DFT results

HfRuRhIn (P42/mmc) was studied in LDA (remark: doubtful: it includes the strain energy of another functional's geometry), where its energy relative to the F-43m order equals -2.949 meV/atom.

Ag1 Ba1 Mg2 Si1 (I4mm, #107) (biaxial ε_∥ = +2%, (001) plane) was studied in r2SCAN, where its volume equals 25.7 Å³ per atom.

Cu4 Ti3 (I4/mmm, #139) was studied in BEEF-vdW, where its density of states within about 0.2 eV of the Fermi level equals 0.508 states/eV per atom, its spin polarisation near the Fermi level equals -3.07 % and its largest spin moment on one atom equals 0.341 μB. In the lab, Cu4 Ti3 (I4/mmm) shows an ordered moment of 0.17 μB (single crystal, for Ti, 5 K, single-crystal neutron diffraction).

Ba2 Sr1 Te4 Y1 (P2/m, #10) was studied in r2SCAN+SOC, where its volume equals 37.7 Å³ per atom.

Within PBEsol, Br1 Ca1 O6 Rh1 (P312, #149) (at the lattice parameters of SrRhO6Br) is found to have an elastic Debye temperature of 424.4 K.

Within r2SCAN, USn (R-3m) (+2.4% uniaxial strain along [0001]) is found to have a calculated band gap of 0.00 eV.

Cd2 In1 Na1 S4 (Fmm2, #42) was studied in PBEsol, where its median energy of the optical transitions equals 5.482 eV.

Cs2 F1 Nb1 O3 (I4mm, #107) (at the lattice parameters of Rb2NbO3F) was studied in LDA (remark: doubtful), where its mean electron effective mass equals 0.40 electron masses.

Ga2 Mn1 (P4/mmm, #123) was studied in optB88-vdW, where its formation energy equals -0.12 eV per atom.

Within PBEsol, PrNiGe (P63/mmc) is found to have a net magnetic moment of 0.56 μB per atom.

Within PBEsol, CsZnP (P-6m2) (-2.4% uniaxial strain along [1-100]) (remark: doubtful) is found to have a mean electron effective mass of 0.20 electron masses.

Zr3O (R-3c) (+3% biaxial strain in the (11-20) plane, other dimensions held) was studied in r2SCAN, where its density of states within about 0.2 eV of the Fermi level equals 0.408 states/eV per atom, its energy relative to the unstrained cell equals 29.54 meV/atom and its mean in-plane stress, positive in tension equals 8.160 GPa.

Within r2SCAN+rVV10, 4Hb-TaS2 (uniaxially strained by +3% along [1-100]) is found to have a density of states within about 0.4 eV of the Fermi level of 0.517 states/eV per atom.

Within PBEsol, Bi2 O6 Ru1 Ti1 (R3, #146) is found to have a lowest optical phonon at the zone centre (negative if imaginary) of 18.60 cm⁻¹.

Within HISS, Cu4 Pd1 Pt1 Zn6 (I4/mmm, #139) is found to have a density of states within about 0.4 eV of the Fermi level of 0.240 states/eV per atom.

Sc2In2Al3N7 (Cm) (-2.4% uniaxial strain along [010], other dimensions held) was studied in r2SCAN, where its mean distance to the nearest neighbour equals 2.067 Å, its shortest distance from Sc to its first shell of neighbours equals 2.145 Å and its longest distance from Sc to its first shell of neighbours equals 2.321 Å.

Cs1 Hg1 Li1 Te2 (I-4m2, #119) was studied in PBEsol, where its formation energy equals -0.79 eV per atom.

F6 Ga1 Tl1 (R-3, #148) was studied in r2SCAN, where its bulk modulus equals 34 GPa.

Within TPSS, Al7 P4 Sb3 (R3m, #160) (remark: doubtful: it includes the strain energy of another functional's geometry) is found to have a formation energy of -0.34 eV per atom.

Ba6Zn2HgIn3 (Immm) was studied in r2SCAN+SOC (remark: doubtful: it includes the strain energy of another functional's geometry), where its formation energy equals -0.43 eV per atom.

Within PET-OMat-S (machine-learned potential), Al1 Co1 Si1 (Pnma, #62) is found to have a shear modulus (Hill average) of 76.16 GPa, a Young's modulus (Hill average) of 191.6 GPa, a Poisson's ratio (Hill average) of 0.258, a longitudinal speed of sound in a polycrystal of 7.088 km/s, a transverse speed of sound in a polycrystal of 4.048 km/s and an elastic Debye temperature of 561.4 K.

Within r2SCAN, Mg2 O3 V1 (Immm, #71) (uniaxially strained by -1% along [010]) is found to have a mean electron effective mass of 0.40 electron masses.

Br3 Rb1 Ti1 (P6_3/mmc, #194) was studied in PBEsol, where its density of states within about 0.2 eV of the Fermi level equals 0.540 states/eV per atom, its spin polarisation near the Fermi level equals 77.61 % and its largest spin moment on one atom equals 1.021 μB.

Within WC, Co4 Ir1 Ti1 (F-43m, #216) (uniaxially strained by +2.4% along [001]) is found to have a net magnetic moment of 0.97 μB per atom.

Cd1 Ni2 Pd1 (P4/mmm, #123) was studied in PET-OMat-S (machine-learned potential), where its shear modulus (Hill average) equals 46.61 GPa, its Young's modulus (Hill average) equals 126.0 GPa, its elastic constant C11 equals 178.4 GPa, its elastic constant C12 equals 133.0 GPa, its elastic constant C13 equals 124.3 GPa and its elastic constant C33 equals 159.8 GPa.

Within GLLB-SC, Bi1 Cl6 Li2 Tl1 (R-3, #148) (external pressure of 0.5 GPa) is found to have a mean electron effective mass of 0.93 electron masses.

Within PET-OMat-S (machine-learned potential), Al1 In1 P1 Sb1 (P3m1, #156) is found to have an elastic constant C44 of 19.67 GPa, a Poisson's ratio (Hill average) of 0.308, a Vickers hardness (empirical estimate) of 3.231 GPa, a longitudinal speed of sound in a polycrystal of 4.195 km/s, a transverse speed of sound in a polycrystal of 2.211 km/s and an elastic Debye temperature of 242.6 K.

As1 Au3 Bi2 H3 La3 (R3, #146) was studied in PET-MAD-S 1.6 (machine-learned potential), where its bulk modulus equals 59 GPa.

Al1 Au1 Mg3 Pt1 Y3 (P-6, #174) was studied in BEEF-vdW (remark: doubtful), where its density of states within about 0.2 eV of the Fermi level equals 0.772 states/eV per atom.

Cd1 Pb1 Se2 (P6_3mc, #186) was studied in LDA, where its volume equals 28.9 Å³ per atom.

Bi4 Li1 Nb3 O14 (C2/c, #15) was studied in PET-MAD-S 1.6 (machine-learned potential), where its volume equals 13.6 Å³ per atom. In experiments on it, the volume is 13.56 Å³/atom (293 K, diffraction).

Ga1 Mg4 Pt2 Sn1 (P-6m2, #187) (uniaxially strained by +0.5% along [1-100]) was studied in r2SCAN, where its lattice constant a equals 4.504 Å, its lattice constant c equals 8.531 Å, its density equals 7.518 g/cm³, its mean distance to the nearest neighbour equals 2.677 Å, its shortest distance from Pt to its first shell of neighbours equals 2.591 Å and its longest distance from Pt to its first shell of neighbours equals 3.029 Å.